[PBE] ZrMo3N4 [Cmmm]: density of states within about 0.2 eV of the Fermi level = 0.650 states/eV per atom
[PBE+D3(BJ)] In2NP [P-6m2] (remark: doubtful): density of states within about 0.2 eV of the Fermi level = 0.189 states/eV per atom
[PBEsol] CoSi2 [P6/mmm]: density of states within about 0.2 eV of the Fermi level = 0.921 states/eV per atom, mean Fermi velocity = 3.756 10⁵ m/s, spin polarisation near the Fermi level = 3.67 %, largest spin moment on one atom = 0.350 μB, energy relative to the Cmce structure = 786.2 meV/atom
[PBEsol] palladium nickel silicide PdNi3Si4 [Pm], +2.4% uniaxial strain along [001]: density of states within about 0.2 eV of the Fermi level = 0.289 states/eV per atom, energy relative to the unstrained cell = 3.663 meV/atom, uniaxial stress, positive in tension = 3.793 GPa
[optB88-vdW] titanium niobium nitride TiNbN2 [P-6m2]: density of states within about 0.2 eV of the Fermi level = 0.474 states/eV per atom, mean Fermi velocity = 3.518 10⁵ m/s
[optB88-vdW] HfFeB [P-62m]: density of states within about 0.2 eV of the Fermi level = 0.470 states/eV per atom
[PBE] alpha-Ti [P63/mmc], -1.6% biaxial strain in the (10-10) plane: density of states within about 0.2 eV of the Fermi level = 1.038 states/eV per atom, mean Fermi velocity = 2.667 10⁵ m/s
[MS2] Ni (nickel): density of states within about 0.2 eV of the Fermi level = 1.088 states/eV per atom, mean Fermi velocity = 3.830 10⁵ m/s, spin polarisation near the Fermi level = -72.87 %, largest spin moment on one atom = 0.844 μB; vs experiment: ordered moment 0.6 μB (for Ni, reduced to saturation at 0 K)
[PBEsol] mercury bismuth sulfide HgBiS2 [P3m1], on the lattice of InBiS2: density of states within about 0.2 eV of the Fermi level = 0.576 states/eV per atom, mean Fermi velocity = 2.706 10⁵ m/s
[SCAN] gold indium oxide AuInO2 [R-3m], -1% uniaxial strain along [11-20]: density of states within about 0.2 eV of the Fermi level = 0.102 states/eV per atom
[PBE] PbCaFeNbO6 [F-43m] (remark: not the ground state; doubtful): density of states within about 0.2 eV of the Fermi level = 0.589 states/eV per atom, spin polarisation near the Fermi level = -58.79 %
[r2SCAN] Hf2CSe2 [I4/mmm] (remark: doubtful): density of states within about 0.2 eV of the Fermi level = 0.061 states/eV per atom
[PBE] ruthenium niobium oxide RuNbO4 [Cmmm], +6.75% shear strain between [100] and [001]: density of states within about 0.2 eV of the Fermi level = 0.576 states/eV per atom, spin polarisation near the Fermi level = -43.64 %, largest spin moment on one atom = 0.795 μB, energy relative to the unstrained cell = 17.62 meV/atom, shear stress = 7.273 GPa
[PBE] Fe (elemental iron) [Fm-3m] (remark: doubtful): density of states within about 0.2 eV of the Fermi level = 1.738 states/eV per atom, mean Fermi velocity = 3.571 10⁵ m/s, shear modulus (Hill average) = 171.8 GPa, Young's modulus (Hill average) = 429.5 GPa, elastic constant C11 = 424.7 GPa, elastic constant C12 = 216.7 GPa; vs experiment: Fe (bcc, Im-3m): Young's modulus 200 GPa (298 K); Fe (α, Im-3m): shear modulus 82 GPa (293 K)
[LDA] NbTe2 (niobium(IV) telluride), sheet, on the lattice of MoTe2: density of states within about 0.2 eV of the Fermi level = 1.223 states/eV per atom
[WC] hafnium titanium vanadium silicide HfTi2VSi4 [Pmm2]: density of states within about 0.2 eV of the Fermi level = 0.560 states/eV per atom
[PBEsol] GaSb (gallium(III) antimonide) [I-4m2], at 1.5 GPa: density of states within about 0.2 eV of the Fermi level = 0.372 states/eV per atom, mean Fermi velocity = 12.47 10⁵ m/s
[WC] Zr4TiN5 [R-3m]: density of states within about 0.2 eV of the Fermi level = 0.357 states/eV per atom
[r2SCAN] RuNiSnSi [Pmn21], +2.4% biaxial strain in the (100) plane, other dimensions held: density of states within about 0.2 eV of the Fermi level = 0.440 states/eV per atom
[WC] NiCoSi2As2 [R3m], +3.6% shear strain between [1-100] and [11-20]: density of states within about 0.2 eV of the Fermi level = 0.451 states/eV per atom
[LDA] strontium zinc osmium oxide Sr2ZnOsO6 [P4/mmm]: density of states within about 0.2 eV of the Fermi level = 0.609 states/eV per atom
[rev-vdW-DF2] Zr2HfSe5Te, sheet (remark: doubtful): density of states within about 0.2 eV of the Fermi level = 0.139 states/eV per atom
[LDA] niobium molybdenum nitride NbMoN2 [P-3m1], -2% uniaxial strain along [0001]: density of states within about 0.2 eV of the Fermi level = 0.370 states/eV per atom, energy relative to the unstrained cell = 9.926 meV/atom, uniaxial stress, positive in tension = -15.59 GPa
[LAK] ordered Sn0.25Si0.25Ge0.5 [R3m], +1.6% biaxial strain in the (0001) plane, other dimensions held: density of states within about 0.2 eV of the Fermi level = 0.018 states/eV per atom